## marcasite-type RuAs2 (space group Pnnm)
r2SCAN+rVV10 results
magnetic moment per atom: 0.00 μB per atom

## Co₄GdB₄ (space group P4₂/n, No. 86)
a learned potential, Reuss's bound at 300 K, on a structure that the potential relaxed and DFT didn't results
MLFF Reuss bound on the bulk modulus at T = 300 K: 205.1 GPa

## Fe₄HfP₁₂ (space group Im3̄, No. 204)
r2SCAN results
volume per atom: 13.5 A^3/atom

## NaKB₂O₄ (space group R32, No. 155)
PBEsol results
ρ_calc: 2.41 g/cm^3

## CaGeN2 (space group P212121)
LDA results
magnetic moment per atom: 0.00 μB per atom

## Pd₂LaLi (space group Fm3̄m, No. 225)
PBEsol results
ρ_calc: 7.55 g/cm^3
total DOS at the Fermi energy: 0.42 per eV per atom

## Ca2Ni2CN (space group P4/mmm)
r2SCAN+rVV10 results
maximum Drude plasma frequency: 8.30 eV
maximum-to-median ratio of the three principal plasma frequencies: 5.7

## PbICl₃ (space group C2/m, No. 12)
r2SCAN+rVV10 results
static dielectric constant ε0: 17.7

## Al₃NiLi₂ (space group P4/mmm, No. 123)
PBE results
ρ_calc: 3.05 g/cm^3
E_compound − E_competing phases: 95 meV atom⁻¹
energy of cohesion: 3.33 eV/atom
total DOS at the Fermi energy: 0.30 per eV per atom

## Ga₂Tc₂LaB (space group P4/mmm, No. 123)
PBEsol results
magnetic moment per atom: 0.00 μB per atom

## HgLi₂O₂ (space group I4/mmm, No. 139)
r2SCAN+rVV10 results
electron band mass: 0.44 mₑ

## B1 LiCl
r2SCAN+rVV10 results
remark: without LO-TO splitting
maximum zone-center phonon frequency (no LO-TO splitting): 208 cm^-1
measured: LiCl (Fm-3m): highest zone-centre phonon 201 cm⁻¹ (film, far-infrared transmission)